AM05 predicts that Fe5Pt4Pd in No. 47 has a density of states within about 0.2 eV of the Fermi level of 0.655 states/eV per atom, a spin polarisation near the Fermi level of -41.08 % and a largest spin moment on one atom of 2.872 μB. HISS gives NpI3 in P63/m a hole mass (harmonic mean over directions) of 0.710 m_e and a largest spin moment on one atom of 3.919 μB. r2SCAN predicts that MnRh2WO8 in Cmmm (-1.2% biaxial strain in the (100) plane) has a magnetic moment of 0.28 μB/atom. r2SCAN predicts that Pt4Ni5 in I4/mmm (+0.8% biaxial strain in the (001) plane) has a density of states within about 0.2 eV of the Fermi level of 1.191 states/eV per atom, a spin polarisation near the Fermi level of -70.23 % and a largest spin moment on one atom of 0.927 μB. r2SCAN gives AgHg2InSe2S2 in No. 1 an energy relative to the Fmm2 order of -0.552 meV/atom. LDA gives AlIn3N4 in No. 38 an electron effective mass of 0.09 m_e. HSE06 predicts that In2Ge2O7 in C2/m (at 9 GPa) has an electron effective mass of 0.30 m_e. PET-OMat-S (machine-learned potential) predicts that ZrRuCoAl in No. 216 (lattice parameters set to ZrRuCoGa values) has a shear modulus (Hill average) of 86.35 GPa, a Young's modulus (Hill average) of 222.5 GPa, an elastic constant C11 of 297.7 GPa, an elastic constant C12 of 114.3 GPa, an elastic constant C44 of 82.96 GPa and a Poisson's ratio (Hill average) of 0.289. PBEsol gives Mo4Co3Ni3 in No. 156 a density of 9.694 g/cm³, a mean distance to the nearest neighbour of 2.499 Å, a lattice constant a of 2.636 Å, a lattice constant c of 20.96 Å and a mean distance from the Co site to its 12 nearest neighbours of 2.557 Å. PBEsol+DMFT gives TaVO4 in No. 26 a largest lasting moment of a d shell in the paramagnet of 1.926 μB and a largest instantaneous moment of a d shell of 2.142 μB. PET-OMat-S (machine-learned potential) gives Zr4Si5Ge3 in Cm a formation energy of -0.61 eV/atom. LDA gives Heusler VNi2Al a formation energy of -0.41 eV/atom. PBEsol gives Na2InH5 in No. 123 a hole mass (harmonic mean over directions) of 0.687 m_e. optB88-vdW gives GaVO4 in C2/m (on the lattice of GaNbO4) a computed band gap of 2.15 eV. HSE06 gives VCu in No. 221 (lattice parameters set to VRu values) a density of states within about 0.2 eV of the Fermi level of 0.395 states/eV per atom, a mean Fermi velocity of 2.298 10⁵ m/s, a shear modulus (Hill average) of 41.47 GPa, a Young's modulus (Hill average) of 113.9 GPa, an elastic constant C11 of 167.3 GPa and an elastic constant C12 of 141.1 GPa. vdW-DF2 gives CaCuFeP2 in No. 119 (remark: not the ground state; doubtful: it relaxed to a cell whose proportions differ from the given one's by over 8%) a formation energy of -0.53 eV/atom. HSE06 gives Mg2SnO4 in C2/m an electron effective mass of 0.32 m_e. PET-MAD-S 1.6 (machine-learned potential) gives Nb4VB6 in No. 65 a bulk modulus of 222 GPa. PBEsol gives ZrTa4Mo in No. 38 (-3% biaxial strain parallel to (010)) a volume of 17.4 Å³/atom. SevenNet-l3i5 (machine-learned potential) gives PdTi in No. 221 (P = 16 GPa) an elastic constant C11 of 188.9 GPa, an elastic constant C12 of 230.4 GPa and an elastic constant C44 of 52.38 GPa. LDA gives BeAg2GeS4 in No. 121 (remark: doubtful) a hole mass (harmonic mean over directions) of 0.313 m_e. PBEsol predicts that PbNiBiF in No. 129 (uniaxial strain ε = +1.5% along [001]) has a reflectance at 589 nm of 49.37 %, a refractive index at 589 nm of 2.803, an extinction coefficient at 589 nm of 2.772, a refractive index at 193 nm of 0.989 and an extinction coefficient at 193 nm of 1.865. PET-OMat-S (machine-learned potential) gives IrCo in No. 221 (remark: not the ground state; without LO-TO splitting) a highest zone-center phonon of 206 cm-1. PET-OMAD-S (machine-learned potential) gives Sc3ZrIn2C2 in No. 164 a formation energy of -0.65 eV/atom. HSE06 gives Co2Ni3Pt5Cu6 in No. 1 (P1 chemical order, 62% hetero-pairs) (remark: doubtful: it includes the strain energy of another functional's geometry) an energy relative to the P1 order with 59% unlike pairs of 9.625 meV/atom. r2SCAN gives MoCo2Ti in No. 139 (P = 5 GPa) a density of states within about 0.2 eV of the Fermi level of 1.065 states/eV per atom and a mean Fermi velocity of 3.450 10⁵ m/s. r2SCAN gives In3Al2GaN5Sb in Cm (on the lattice of In3Al2GaN5As) a computed band gap of 0.00 eV. mTASK predicts that alpha-oxygen (P = 4.5 GPa) has a magnetic moment of 1.00 μB/atom. evGW0@r²SCAN gives nitrogen in No. 167 a computed smallest direct gap of 14.26 eV. In the lab, N2 (Pa-3) shows an optical gap of 8.5 eV (film, 6 K, VUV absorption). PBEsol+DMFT predicts that Hf3TiSe5Te3 in No. 156 has a largest lasting moment of a d shell in the paramagnet of 0.093 μB, a largest instantaneous moment of a d shell of 1.494 μB and a mass enhancement of the quasiparticles of 1.084. PBEsol predicts that Al2STe2 in No. 44 has a formation energy of -0.57 eV/atom. r2SCAN predicts that WAu3 in P63/mmc has a density of states within about 0.2 eV of the Fermi level of 0.787 states/eV per atom.